Calculated properties

Q: What does MACE-MPA-0+D3(BJ) (machine-learned potential) give for ScInGa2O6 (P-3m1) (-3% biaxial strain in the (10-10) plane)?
A: The energy relative to the unstrained structure is 17.05 meV atom⁻¹ and the direction-averaged in-plane stress σ$_{ip}$ (positive for tension) is -8.119 GPa.

Q: What does DFT (r2SCAN) give for In4Al2N5Sb (Cm)?
A: The calculated E$_g$ is 0.00 eV.

Q: What does AM05 give for Cu$_4$Ru (R$\bar{3}$m)?
A: The N(E) within ~0.2 eV of E$_F$ is 0.676 states/eV per atom.

Task: estimate the DFT (r2SCAN) result for HfSe$_8$Zr$_3$ (Cmmm).
Answer: formation energy -1.19 eV per atom

Task: estimate the DFT (PBEsol) result for CoFeNi$_6$ (R$\bar{3}$m).
Answer: V/N 10.6 Å³ per atom

Q: What does DFT (PBEsol) give for a sheet of NdLaI4?
A: The work function φ is 3.84 eV.

Q: What does DFT (PBE) give for Cd2Zn3Se4Te (Imm2) (+3% biaxial strain in the (001) plane)?
A: The directionally averaged hole effective mass (harmonic mean) is 0.176 m_0, the energy relative to the unstrained structure is 7.725 meV atom⁻¹ and the direction-averaged in-plane stress σ$_{ip}$ (positive for tension) is 1.558 GPa.

Q: What does HSE06@PBE give for K$_2$MgO$_2$ (Immm)?
A: The calculated E$_g$ is 2.62 eV.

Q: What does PET-MAD-S 1.6 (machine-learned potential) give for Mo$_2$NbSi$_6$ (C2/m)?
A: The wavenumber of the lowest-lying optical phonon at the Brillouin zone centre (negative if imaginary) is 167.1 cm⁻¹.

Q: What does DFT (r2SCAN) give for IrO$_4$Ru (Cmmm)?
A: The a is 6.350 Å, the b is 6.360 Å, the c-axis lattice parameter is 3.148 Å, the volumetric mass density is 9.335 g/cm^3, the avg. NN distance r$_{NN}$ is 1.953 Å and the distance from iridium to the furthest atom in its first coordination sphere is 2.001 Å.

Q: What does DFT-LDA give for F$_4$GaRb (I$\bar{4}$m2)?
A: The C33 is 42.93 GPa, the C44 is 20.78 GPa and the directionally averaged hole effective mass (harmonic mean) is 3.883 m_0.

Task: estimate the DFT (PBE) result for S$_3$SeTe$_2$Zn$_6$ (P3m1).
Answer: calculated smallest valence-to-conduction band gap at the same k-point 0.622 eV

Task: estimate the r²SCAN+rVV10 result for Al$_2$O$_6$PbTi (R32) (under 6 GPa).
Answer: calculated smallest valence-to-conduction band gap at the same k-point 1.121 eV

Q: What does DFT-LDA give for Pb$_2$ScNbO$_6$ (lead scandium niobate) (Pmm2)?
A: The a is 3.973 Å, the b is 7.996 Å, the c-axis lattice parameter is 4.158 Å, the volumetric mass density is 8.149 g/cm^3 and the avg. NN distance r$_{NN}$ is 2.026 Å.

Task: estimate the AM05 result for Pb$_5$Se$_3$Te$_2$ (C2/m) (+1% biaxial strain in (001), no Poisson relaxation).
Answer: calculated E$_g$ 0.55 eV

Task: estimate the PBE0 result for AlBInN$_3$ (P3m1).
Answer: calculated smallest valence-to-conduction band gap at the same k-point 2.791 eV

Task: estimate the DFT-LDA result for AlGa$_2$P$_3$ (P3m1).
Answer: volumetric mass density 3.620 g/cm^3, avg. NN distance r$_{NN}$ 2.341 Å, a 3.828 Å, c-axis lattice parameter 9.375 Å and average distance from the P site to its 4 nearest neighbors 2.344 Å

Task: estimate the optB88-vdW result for CdTe (cadmium telluride) (P6$_4$22) (remark: doubtful: the cell's symmetry or starting geometry may have kept it from a lower structure).
Answer: V/N 32.9 Å³ per atom
As measured, CdTe (F-43m) has a volume of 34.01 Å³/atom (diffraction).

Task: estimate the PET-MAD-S 1.6 (machine-learned potential) result for Pb$_3$S$_2$Se (P$\bar{3}$m1) ((0001)-plane biaxial strain: +0.8%).
Answer: V/N 27.8 Å³ per atom

Q: What does rev-vdW-DF2 give for Ge$_4$S$_2$SeTe (Cm)?
A: The directionally averaged hole effective mass (harmonic mean) is 0.493 m_0 and the E$_{rel}$ (reference: Pm ordering, 22% unlike pairs) is -0.161 meV atom⁻¹.

Q: What does revTPSS give for NiSe (Fm-3m)?
A: The V/N is 14.9 Å³ per atom.
Experiment gives NiSe (P63/mmc) a volume of 15.55 Å³/atom (diffraction).

Q: What does MACE-MPA-0 (machine-learned potential) give for CuInSn$_2$ (P$\bar{6}$m2)?
A: The formation energy is 0.04 eV per atom.

Q: What does PBEsol+D3(BJ) give for Al$_5$As$_4$P (R3m)?
A: The formation energy is -0.41 eV per atom.

Task: estimate the MACE-MPA-0 (machine-learned potential) result for MoN$_2$Nb (P6$_3$/mmc).
Answer: bulk modulus B 424 GPa

Task: estimate the DFT (PBEsol) result for Li2H (P-3m1) (remark: without LO-TO splitting).
Answer: ω$_{max}$(Γ) 731 cm⁻¹

Q: What does DFT-LDA give for Li$_2$O$_6$SbTa (R3) (+1% biaxial strain in (0001), no Poisson relaxation)?
A: The calculated E$_g$ is 3.15 eV.

Task: estimate the DFT (PBEsol) result for CuAu-ordered AlGaN2 (P-4m2) (-2% biaxial strain in the (001) plane).
Answer: a 3.080 Å, c-axis lattice parameter 4.519 Å, volumetric mass density 4.833 g/cm^3, avg. NN distance r$_{NN}$ 1.897 Å, shortest center-to-vertex distance in the Al coordination polyhedron 1.884 Å and distance from aluminum to the furthest atom in its first coordination sphere 1.884 Å

Q: What does MACE-MPA-0 (machine-learned potential) give for rhombohedral BiAlO3 (R3c) (-2% biaxial strain in the (0001) plane)?
A: The energy relative to the unstrained structure is 11.30 meV atom⁻¹ and the direction-averaged in-plane stress σ$_{ip}$ (positive for tension) is -8.121 GPa.

Task: estimate the PET-OMAD-S (machine-learned potential) result for AsGaInSb (Pmm2).
Answer: bulk modulus B 50 GPa

Task: estimate the hybrid DFT (HSE06) result for LaLuO3 (P63/mmc) (on the lattice of YLuO3).
Answer: calculated E$_g$ 5.11 eV
As measured, unstrained LaLuO3 (perovskite, Pnma) has an optical gap of 5.6 eV.

Task: estimate the DFT (r2SCAN) result for YScAlN3 (Imm2).
Answer: directionally averaged hole effective mass (harmonic mean) 0.431 m_0

Task: estimate the PW91 result for GeIr$_2$Ni$_2$Si$_3$ (Pm).
Answer: V/N 14.1 Å³ per atom